First-principles data

Compound	Space group	System	experimental value	Method	Remark	Result
WMoHfN3	Imm2, #44	-	-	DFT (r2SCAN)	-	atomic volume 11.2 Å³ per atom
Sn3Mg2O8	C2/m, #12	fixed Mg2Ru3O8 cell	-	DFT (PBEsol)	-	G_Hill 42.93 GPa; polycrystalline Young's modulus (Hill) 121.0 GPa; ν_VRH 0.409; longitudinal sound speed in the polycrystalline material 6.628 km/s; polycrystalline transverse sound velocity 2.601 km/s
Sr4Si3O10	I4/mmm, #139	-	-	SevenNet-0 (machine-learned potential)	-	enthalpy of formation -2.77 eV/atom
MgSrBa2S4	P2/m, #10	-	-	DFT (r2SCAN)	-	enthalpy of formation -2.12 eV/atom
Al3Co6Y2B	P-6m2, #187	-	-	mTASK	-	density of states within about 0.4 eV of the Fermi energy 0.557 states/eV per atom; electron spin polarization in an energy window around EF -16.45 %; largest local spin magnetic moment μ_spin 1.314 Bohr magnetons
Al3PdRh2Hf3	P-62m, #189	-	-	LAK	-	density of states within about 0.2 eV of the Fermi energy 0.429 states/eV per atom
Ni2Pt2PdMn	P2/m, #10	-	-	TM	-	density of states within about 0.4 eV of the Fermi energy 1.231 states/eV per atom; largest local spin magnetic moment μ_spin 3.637 Bohr magnetons
MgCd2ZnSe4	P1	-	-	TM	-	harmonic average of the effective mass of holes over crystal directions 0.385 m0
K2UO4 (potassium monouranate)	I4/mmm, #139	(100) in-plane biaxial strain of +2%	unstrained K2UO4 (I4/mmm): volume 17.62 Å³/atom (diffraction)	DFT (r2SCAN)	-	atomic volume 18.4 Å³ per atom
MgZr4N5	Immm	+3% biaxial strain in the (001) plane, other dimensions held	-	DFT (PBEsol)	-	density of states within about 0.2 eV of the Fermi energy 0.263 states/eV per atom; strain energy per atom 36.33 meV per atom; average of the two in-plane principal stresses (tension taken as positive) 15.69 GPa
CO2 (carbon dioxide)	Fm-3m, #225	-	-	RPA@r²SCAN	-	relative energy E_rel (reference: Pbcn structure) 3780 meV per atom
Ru2As3P	Pm	-	-	HSE12	-	onset energy of strong light absorption (abs. coeff. 10/μm) 2.130 eV; 589 nm reflectivity 44.27 %; real part of the complex refractive index at 589 nm 4.941; extinction coefficient at 589 nm 0.411; real part of the complex refractive index at 193 nm 2.242; extinction coefficient at 193 nm 3.122
FeCaSb2	P4/nmm, #129	-	-	PET-OMat-S (machine-learned potential)	-	atomic volume 23.7 Å³ per atom
La2Te2S	R-3m	+1.5% biaxial strain in the (0001) plane	-	HSE06+D3	-	electron effective mass m* 0.58 m0
ZnCdTe2	Pmn21, #31	-	-	bond-order (force field)	-	energy relative to the I-42d ordering 6.255 meV per atom
Sn2Au4Ba2SeS5Te2	P1, #1	fixed Ba2Ag4Sn2SeS5Te2 cell	-	DFT (PBEsol)	-	electron effective mass m* 0.35 m0
La4GeAsSe2	Imma	Imma order with 46% unlike pairs	-	vdW-DF-cx	-	density of states within about 0.4 eV of the Fermi energy 0.329 states/eV per atom
alpha-CrSr2O4	-	ferromagnetic alignment	-	hybrid DFT (HSE06)	-	magnetic moment per atom 0.29 μB per atom
Cs2Te3	Cmc21	-1% uniaxial strain along [100]	-	DFT (PBEsol)	-	harmonic average of the effective mass of holes over crystal directions 0.561 m0; strain energy per atom 0.336 meV per atom; tension-positive uniaxial stress -0.252 GPa
C7H10NO5P	P-1	at 2 GPa	-	N12	doubtful	electron effective mass m* 2.48 m0
MnAg2SeO6	R3, #146	-	-	SevenNet-0+D3(BJ) (machine-learned potential)	-	atomic volume 12.2 Å³ per atom
Ni3Na2O4	Immm, #71	-	-	DFT (PBEsol)	-	atomic volume 10.2 Å³ per atom
Ga2Rh4CrMg	P4/mmm, #123	-	-	DFT (PBEsol)	-	enthalpy of formation -0.54 eV/atom
W3MoNb12	I4/mmm, #139	-	-	DFT (r2SCAN)	-	cell parameter a 9.230 Å; c-axis length 6.506 Å; density ρ 10.56 g/cm3; average nearest-neighbor distance 2.819 Å; minimum first-shell distance around Mo 2.819 Å; longest Mo bond length in the first coordination shell 2.819 Å